## Li7NbO6 (R3, No. 146), biaxial ε∥ = +2%, (0001) plane
PBEsol results
cell length a: 5.631 Å
cell length c: 14.33 Å
ρ_calc: 3.006 g/cm3
average nearest-neighbour interatomic distance: 1.945 Å
shortest Nb–neighbor distance in the first coordination shell: 1.982 Å
distance from niobium to the furthest atom in its first coordination sphere: 2.040 Å

## Pb3ZrNb2O9 (Cmm2, No. 35)
MACE-MPA-0 (machine-learned potential) results
lowest optical phonon frequency at Γ (imaginary shown as negative): 14.18 cm^-1

## cubic TiC
PBE results
DOS within ~0.2 eV of EF: 0.151 states/eV per atom
average Fermi velocity: 5.675 10⁵ m/s
Voigt–Reuss–Hill shear modulus: 178.3 GPa
E_Hill: 432.1 GPa
C11: 511.7 GPa
C12: 119.2 GPa
measured: shear modulus 186 GPa (single crystal, 298 K, carbon-deficient, C/Ti 0.91), Young's modulus 450 GPa (fibre), C11 513 GPa (halite, single crystal), C12 113 GPa (NaCl structure)

## NiSi2 (Fm-3m, No. 225)
GFN1-xTB (tight binding) results
mean atomic volume: 15.0 Å³/atom
measured: volume 13.17 Å³/atom (diffraction)

## spinel FeCr2O4, [110] axis strained uniaxially by +2%
PBEsol results
remark: doubtful
DOS within ~0.4 eV of EF: 0.452 states/eV per atom
spin polarisation near the Fermi level: 86.74 %

## kappa-Fe3AlC (Pm-3m, No. 221), [001] axis strained uniaxially by +0.75%
PET-OMat-S (machine-learned potential) results
E_strain: 0.717 meV per atom
uniaxial stress σ (positive in tension): 2.957 GPa

## VSiC2 (P3m1), no spin
PBE results
mean atomic volume: 11.1 Å³/atom

## CaCr4S8 (R-3m, No. 166), spin-unpolarized
PBEsol results
total energy with respect to the ferromagnetically initialized calculation: 378.3 meV per Cr atom

## Zn5HgS6 (P3m1, No. 156)
PBE0@PBE results
calculated smallest direct gap: 2.652 eV

## MgZn3O4 (Amm2, No. 38)
PBEsol results
distance from zinc to the furthest atom in its first coordination sphere: 2.021 Å

## cubic RbPbBr3 (Pm-3m, No. 221)
PBEsol results
formation energy per atom: -1.33 eV atom⁻¹

## TiPtS4 (P2/m)
PBE+D3(BJ) results
lowest optical phonon frequency at Γ (imaginary shown as negative): -199.1 cm^-1